{"compound": "Cu2CrS4", "space_group": "I-42m", "system": "at 2 GPa", "method": "rVV10", "remark": "without LO-TO splitting", "top zone-centre optical mode [cm^-1]": 456}
{"compound": "NiPt2", "space_group": "I4/mmm", "method": "DFT-r2SCAN", "remark": "without LO-TO splitting", "top zone-centre optical mode [cm^-1]": 246}
{"compound": "Hf2S (dihafnium sulfide)", "space_group": "P63/mmc", "system": "+1.2% uniaxial strain along [11-20]", "method": "SevenNet-l3i5 (machine-learned potential)", "remark": "without LO-TO splitting", "top zone-centre optical mode [cm^-1]": 326}
{"compound": "Hf2Cr3Mn", "space_group": "R-3m", "system": "+3.6% uniaxial strain along [11-20], other dimensions held", "method": "DFT-r2SCAN", "remark": "without LO-TO splitting", "top zone-centre optical mode [cm^-1]": 325}
{"compound": "NbRu2Ga", "space_group": "Fm-3m", "system": "on the lattice of VRu2Ga", "method": "DFT-PBEsol", "remark": "without LO-TO splitting", "top zone-centre optical mode [cm^-1]": 278}
{"compound": "Mg2ZnCdSn2O8", "space_group": "Imm2", "method": "DFT-HSE06", "remark": "without LO-TO splitting", "top zone-centre optical mode [cm^-1]": 699}
{"compound": "Mg2GeO4", "space_group": "Fd-3m", "method": "DFT-r2SCAN", "remark": "without LO-TO splitting", "top zone-centre optical mode [cm^-1]": 771, "experiment": "highest zone-centre phonon 777 cm⁻¹ (powder, Raman)"}
{"compound": "Pt3Al", "space_group": "Pm-3m", "method": "MEAM (force field)", "remark": "without LO-TO splitting", "top zone-centre optical mode [cm^-1]": 358}
{"compound": "RbTaF6", "space_group": "Fm-3m", "method": "DFT (LDA)", "remark": "without LO-TO splitting", "top zone-centre optical mode [cm^-1]": 711}
{"compound": "Mo2VC2", "space_group": "R-3m", "method": "PET-OMat-S (machine-learned potential)", "remark": "without LO-TO splitting", "top zone-centre optical mode [cm^-1]": 657}
{"compound": "BaVNiSb2", "space_group": "I-4m2", "method": "DFT-r2SCAN", "remark": "without LO-TO splitting", "top zone-centre optical mode [cm^-1]": 267}
{"compound": "δ1-molybdenum mononitride", "system": "+1.2% shear strain between [11-20] and [0001]", "method": "DFT-PBEsol", "remark": "without LO-TO splitting", "top zone-centre optical mode [cm^-1]": 526}
{"compound": "GdOBr (gadolinium oxybromide)", "space_group": "P4/nmm", "method": "DFT-HSE06", "remark": "without LO-TO splitting", "top zone-centre optical mode [cm^-1]": 640}
{"compound": "Ti6O", "space_group": "P-31m", "system": "+2.4% uniaxial strain along [0001]", "method": "DFT-r2SCAN", "remark": "without LO-TO splitting", "top zone-centre optical mode [cm^-1]": 490}
{"compound": "Ba4AsSe2Br", "space_group": "P2/m", "method": "PET-MAD-S 1.6+D3(BJ) (machine-learned potential)", "remark": "without LO-TO splitting", "top zone-centre optical mode [cm^-1]": 142}
{"compound": "SnBiTe3", "space_group": "R-3", "method": "PET-OMat-S+D3(BJ) (machine-learned potential)", "remark": "without LO-TO splitting", "top zone-centre optical mode [cm^-1]": 203}
{"compound": "B19 MoRh", "space_group": "Pmma", "system": "+2.4% uniaxial strain along [010]", "method": "DFT-HSE06", "remark": "without LO-TO splitting", "top zone-centre optical mode [cm^-1]": 224}
{"compound": "InAlBi2", "space_group": "Pmmn", "system": "on the lattice of InAlSb2", "method": "MACE-MPA-0 (machine-learned potential)", "remark": "without LO-TO splitting", "top zone-centre optical mode [cm^-1]": 234}
{"compound": "ScZrRuCo", "space_group": "P4mm", "system": "+2.4% biaxial strain in the (100) plane", "method": "DFT-HSE06", "remark": "without LO-TO splitting", "top zone-centre optical mode [cm^-1]": 299}
{"compound": "In3Ga2As4Sb", "space_group": "R3m", "method": "PET-OMAD-S (machine-learned potential)", "remark": "without LO-TO splitting", "top zone-centre optical mode [cm^-1]": 248}
{"compound": "YInO3 (yttrium indium oxide)", "space_group": "Pnma", "system": "+3% biaxial strain in the (001) plane", "method": "DFT-PBEsol", "remark": "without LO-TO splitting", "top zone-centre optical mode [cm^-1]": 588, "experiment": "unstrained YInO3 (P63cm): highest zone-centre phonon 611 cm⁻¹ (powder, 295 K, Raman)"}
{"compound": "SiGe", "space_group": "P21", "system": "-3% uniaxial strain along [100], other dimensions held", "method": "DFT-PBEsol", "remark": "without LO-TO splitting", "top zone-centre optical mode [cm^-1]": 490, "experiment": "Si0.5Ge0.5 (diamond-type random alloy, Fd-3m): highest zone-centre phonon 490 cm⁻¹ (film, 300 K, Raman scattering)"}
{"compound": "AlSb", "space_group": "P42/mnm", "method": "DFT-r2SCAN", "remark": "without LO-TO splitting", "top zone-centre optical mode [cm^-1]": 330, "experiment": "AlSb (F-43m): highest zone-centre phonon 319 cm⁻¹ (infrared reststrahlen reflectivity)"}
{"compound": "SrLaZnNbO6", "space_group": "P1", "system": "on the lattice of BaLaZnNbO6", "method": "DFT-r2SCAN", "remark": "without LO-TO splitting", "top zone-centre optical mode [cm^-1]": 738}
{"compound": "GdAgO2", "space_group": "R-3m", "method": "DFT-r2SCAN", "remark": "without LO-TO splitting", "top zone-centre optical mode [cm^-1]": 599}
{"compound": "In7PAs6", "space_group": "R3m", "system": "+2% uniaxial strain along [11-20], other dimensions held", "method": "DFT-PBEsol", "remark": "without LO-TO splitting", "top zone-centre optical mode [cm^-1]": 303}
{"compound": "VTiWSi6", "space_group": "P2", "method": "PET-OMAD-S (machine-learned potential)", "remark": "without LO-TO splitting", "top zone-centre optical mode [cm^-1]": 424}
{"compound": "MgTaCu2", "space_group": "Fm-3m", "method": "BEEF-vdW", "remark": "without LO-TO splitting", "top zone-centre optical mode [cm^-1]": 289}
{"compound": "TiPd2Sn", "space_group": "I4/mmm", "method": "DFT-PBEsol", "remark": "without LO-TO splitting", "top zone-centre optical mode [cm^-1]": 204}
{"compound": "Sr3GeO", "space_group": "Imma", "method": "DFT-r2SCAN", "remark": "without LO-TO splitting", "top zone-centre optical mode [cm^-1]": 349}
{"compound": "YCoAl5", "space_group": "P4/mmm", "system": "+3% uniaxial strain along [100], other dimensions held", "method": "DFT-PBEsol", "remark": "without LO-TO splitting", "top zone-centre optical mode [cm^-1]": 384}
{"compound": "KAlSbH", "space_group": "R3m", "system": "+2% biaxial strain in the (0001) plane", "method": "DFT-r2SCAN", "remark": "without LO-TO splitting", "top zone-centre optical mode [cm^-1]": 1611}